{"formula": "L11 CoPt", "sg": "R-3m", "case": "compare: mixture", "experimental value": "CoPt (P4/mmm): volume 13.34 Å³/atom (diffraction), formation enthalpy -25 kJ/mol (thermochemical compilation)", "xc": "GGA-PBEsol", "PBEsol equilibrium volume [Å³ per atom]": 13.07, "E_f (PBEsol) [eV per atom]": -0.013, "largest magnetic moment on any atom in GGA-PBEsol [μB]": 1.89}
{"formula": "aluminium phosphide", "sg": "No. 136", "case": "compare: structure", "experimental value": "AlP (cubic, F-43m): formation enthalpy -164.4 kJ/mol (298 K)", "xc": "GGA-PBEsol", "PBEsol equilibrium volume [Å³ per atom]": 21.44, "E_f (PBEsol) [eV per atom]": -0.505}
{"formula": "SiO2", "sg": "R-3c", "case": "compare: structure", "experimental value": "SiO2 (P3221): volume 13.03 Å³/atom (diffraction); SiO2 (cristobalite): formation enthalpy -909.5 kJ/mol, or -3.142 eV/atom (298 K, marked uncertain)", "xc": "GGA-PBEsol", "PBEsol equilibrium volume [Å³ per atom]": 11.79, "E_f (PBEsol) [eV per atom]": -2.812}
{"formula": "In3SnO6", "sg": "R-3", "case": "compare: mixture", "xc": "GGA-PBEsol", "PBEsol equilibrium volume [Å³ per atom]": 13.52, "E_f (PBEsol) [eV per atom]": -1.554}
{"formula": "La2Ge", "sg": "No. 139", "case": "compare: elements", "xc": "GGA-PBEsol", "PBEsol equilibrium volume [Å³ per atom]": 28.74, "E_f (PBEsol) [eV per atom]": -0.626, "largest magnetic moment on any atom in GGA-PBEsol [μB]": 0.04}
{"formula": "HfO2", "sg": "Pbcn", "case": "compare: structure", "experimental value": "HfO2 (P21/c): volume 11.53 Å³/atom (diffraction); HfO2 (hafnia): formation enthalpy -1113 kJ/mol (298.15 K)", "xc": "GGA-PBEsol", "PBEsol equilibrium volume [Å³ per atom]": 12.15, "E_f (PBEsol) [eV per atom]": -3.524}
{"formula": "Lu2Ge3O9", "sg": "No. 198", "case": "compare: mixture", "xc": "GGA-PBEsol", "PBEsol equilibrium volume [Å³ per atom]": 15.19, "E_f (PBEsol) [eV per atom]": -2.391}